{"compound": "α-lithium metaborate", "method": "DFT-PBEsol", "E_form [eV/atom]": -2.42, "experiment": "formation enthalpy -243.4 kcal/mol (298 K, solution calorimetry)"}
{"compound": "cuprous nitride", "space_group": "No. 221", "method": "DFT (LDA)", "remark": "the highest polar mode's; the same as its TO mode, since it is a metal in this method", "ωLO(q → 0) [cm-1]": 703}
{"compound": "MoOCl2", "space_group": "C2/m", "method": "B3LYP", "remark": "it relaxed far from the starting structure; in its own antiferromagnetic order", "magnetic moment per atom [Bohr magnetons per atom]": 0.00}
{"compound": "Sn4As3", "space_group": "R-3m", "method": "BEEF-vdW", "remark": "without LO-TO splitting", "highest Γ-point phonon frequency [cm-1]": 162, "experiment": "Sn4As3 (R3m): highest zone-centre phonon 178 cm⁻¹ (single crystal, polarized Raman)"}
{"compound": "Ag₆Mo₁₀O₃₃", "space_group": "No. 2", "method": "r2SCAN+rVV10", "E_coh [eV/atom]": 5.29}
{"compound": "A15 trivanadium silicide", "space_group": "No. 223", "method": "r2SCAN+D4", "average volume per atom [Å3/atom]": 12.7, "experiment": "volume 13.03 Å³/atom (diffraction)"}
{"compound": "zinc-blende ZnSe", "space_group": "F-43m", "method": "RPBE", "average volume per atom [Å3/atom]": 24.5, "experiment": "volume 22.55 Å³/atom (diffraction)"}
{"compound": "chromic oxide", "space_group": "No. 167", "system": "DFT+U geometry obtained with the r2SCAN functional", "method": "G₀W₀@r2SCAN with spin-orbit coupling", "calculated band gap Eg [eV]": 3.44, "experiment": "band gap 3.4 eV"}
{"compound": "CdSiP2", "space_group": "I-42d", "method": "r2SCANh", "incompressibility [GPa]": 85, "experiment": "bulk modulus 97 GPa (chalcopyrite)"}
{"compound": "alpha′-gallium sesquisulfide", "space_group": "No. 9", "method": "RPBE", "remark": "without LO-TO splitting", "highest Γ-point phonon frequency [cm-1]": 377, "experiment": "highest zone-centre phonon 407 cm⁻¹ (powder, Raman scattering)"}
{"compound": "CdSb-type zinc monoantimonide", "method": "r2SCAN0", "incompressibility [GPa]": 59, "experiment": "bulk modulus 54.75 GPa (single crystal, 300 K, Hill average of ultrasonic elastic constants)"}
{"compound": "Mg3Sb2", "space_group": "P-3m1", "system": "on the r2SCAN+rVV10 structure", "method": "LC-ωPBE", "calculated band gap Eg [eV]": 4.32, "experiment": "band gap 0.82 eV (hexagonal)"}